Simulation summary

GeSi3C3Sn [Cm, no. 8] by r²SCAN → lattice constant a 6.788 Å, lattice constant b 6.871 Å, lattice constant c 5.767 Å, density 4.671 g/cm³, mean distance to the nearest neighbour 1.999 Å, β of the conventional cell 124.5 °
Cs5F4Cl [C2/m, no. 12], under +1.12% shear between [100] and [010] by HSE06 → computed band gap 6.5 eV
MnMoAl [P4/nmm, no. 129] by r²SCAN → density of states within about 0.2 eV of the Fermi level 0.793 states/eV per atom, shear modulus (Hill average) 98.79 GPa, Young's modulus (Hill average) 253.8 GPa, elastic constant C11 325.1 GPa, elastic constant C12 91.73 GPa, elastic constant C13 163.8 GPa
CsBaCO3F [P-6m2, no. 187] by HSE06 → volume 20 Å³/atom
lutetium pyrosilicate [C2/m, no. 12], -1.5% equibiaxial strain in (100) by HSE06+BSE (remark: doubtful) → binding energy of the lowest direct exciton 1.056 eV, energy of the lowest bright exciton 5.441 eV, refractive index at 589 nm with excitons 1.851; vs measured: Lu2Si2O7 (C2/m): refractive index = 1.74 (Ce-doped)
KAgCdSeS [P-1, no. 2] by WC (remark: doubtful: it relaxed to a cell whose proportions differ from the given one's by over 8%) → volume 26 Å³/atom
Rb4Au4Se2TeS [Imm2, no. 44] by HSE06 → computed band gap 2.6 eV
CaCu2Si2 [Fmmm] by PBEsol → transverse speed of sound in a polycrystal 3.546 km/s, elastic Debye temperature 467.6 K
NiFe [C2/m] by r²SCAN → net moment 1.8 μB/atom; vs measured: Fe0.5Ni0.5 (alloy, Fm-3m): saturation moment per atom = 1.65 μB (magnetisation)
Cd3Zn3S2Se4 [P3m1, no. 156], uniaxial strain ε = +1.6% along [1-100] by Stillinger-Weber (force field) → energy relative to the unstrained cell 1.774 meV/atom, uniaxial stress, positive in tension 1.492 GPa
Mg2CdZnSe4 [Cm, no. 8] by HSE06 → energy of formation -1.1 eV/atom
B2 MnPd [Pm-3m], +1.8% shear strain between [110] and [001] by r²SCAN (remark: not the ground state) → net moment 2.3 μB/atom